{"compound": "intermetallic Nb4Al3", "space_group": "I4/mmm", "system": "(001) plane strained biaxially by +3%", "method": "r²SCAN", "volume per atom [Å³/atom]": 18}
{"compound": "Cd2OTe", "space_group": "I-42d", "method": "r²SCAN", "volume per atom [Å³/atom]": 24}
{"compound": "sodium gold cobalt oxide (Na2AuCoO4)", "space_group": "Pm", "method": "GGA-PBEsol", "volume per atom [Å³/atom]": 14}
{"compound": "Al2SSeTe", "space_group": "P1", "method": "PET-OMat-S (machine-learned potential)", "volume per atom [Å³/atom]": 28}
{"compound": "tungsten iridium cobalt silicide (W2IrCo2Si4)", "space_group": "P3m1", "method": "PET-OMat-S (machine-learned potential)", "volume per atom [Å³/atom]": 15}
{"compound": "magnesium copper cadmium phosphide (Mg3Cu2Cd2P4)", "space_group": "P-3m1", "method": "GGA-PBEsol", "volume per atom [Å³/atom]": 17}
{"compound": "Ag3TiF7", "space_group": "R3m", "method": "LDA", "volume per atom [Å³/atom]": 12}
{"compound": "Be2AsN3", "space_group": "Cmc2_1", "method": "r²SCAN", "volume per atom [Å³/atom]": 9}
{"compound": "scandium silicide (Sc2Si3)", "space_group": "Immm", "method": "PET-MAD-S 1.6 (machine-learned potential)", "volume per atom [Å³/atom]": 17}
{"compound": "scandium gallium aluminum nitride (ScGa2AlN4)", "space_group": "Pm", "system": "under 6 GPa", "method": "GGA-PBEsol", "volume per atom [Å³/atom]": 11}
{"compound": "Hf3TiS6Se2", "space_group": "C2/m", "method": "r²SCAN+rVV10", "volume per atom [Å³/atom]": 22}
{"compound": "intermetallic Fe2PtNi9", "space_group": "Cmmm", "method": "MACE-MPA-0 (machine-learned potential)", "volume per atom [Å³/atom]": 12}
{"compound": "In3AlNP3", "space_group": "P3m1", "method": "MS-B86bl", "volume per atom [Å³/atom]": 22}
{"compound": "tantalum tungsten silicide (TaW3Si8)", "space_group": "C2/m", "method": "PET-OMAD-S (machine-learned potential)", "volume per atom [Å³/atom]": 14}
{"compound": "intermetallic Ti5Mo4Al", "space_group": "P4/mmm", "method": "HSE12", "volume per atom [Å³/atom]": 16}
{"compound": "Pb2Cd3SeTe4", "space_group": "I4mm", "method": "MACE-MPA-0 (machine-learned potential)", "volume per atom [Å³/atom]": 31}
{"compound": "intermetallic VW8", "space_group": "I4/mmm", "method": "PET-OMat-S (machine-learned potential)", "volume per atom [Å³/atom]": 16}
{"compound": "CuGeF6", "space_group": "P-31c", "method": "GGA-PBEsol", "volume per atom [Å³/atom]": 11}
{"compound": "L21 FeCo2Ge", "system": "(001) plane strained biaxially by -1%", "method": "r²SCAN", "volume per atom [Å³/atom]": 11}
{"compound": "thallium lithium aluminum hydride (Tl2LiAlH6)", "space_group": "Fm-3m", "method": "GGA-PBEsol", "volume per atom [Å³/atom]": 12}
{"compound": "H8NC3Cl", "space_group": "P2_1/c", "system": "-1.2% [010] uniaxial strain", "method": "MACE-MPA-0 (machine-learned potential)", "volume per atom [Å³/atom]": 10, "measured": "unstrained H8NC3Cl (P21/c): volume 9.43 Å³/atom (293 K, diffraction)"}
{"compound": "intermetallic Fe4Pd4Pt5", "space_group": "I4/m", "method": "GGA-PBEsol", "volume per atom [Å³/atom]": 14}
{"compound": "zirconium oxide (Zr3O)", "space_group": "P6_322", "system": "under 15 GPa", "method": "r²SCAN", "volume per atom [Å³/atom]": 16, "measured": "Zr3O (R-3c) at ambient pressure: volume 17.83 Å³/atom (diffraction)"}
{"compound": "vanadium molybdenum boride (VMoB2)", "space_group": "Amm2", "method": "SevenNet-0 (machine-learned potential)", "volume per atom [Å³/atom]": 10}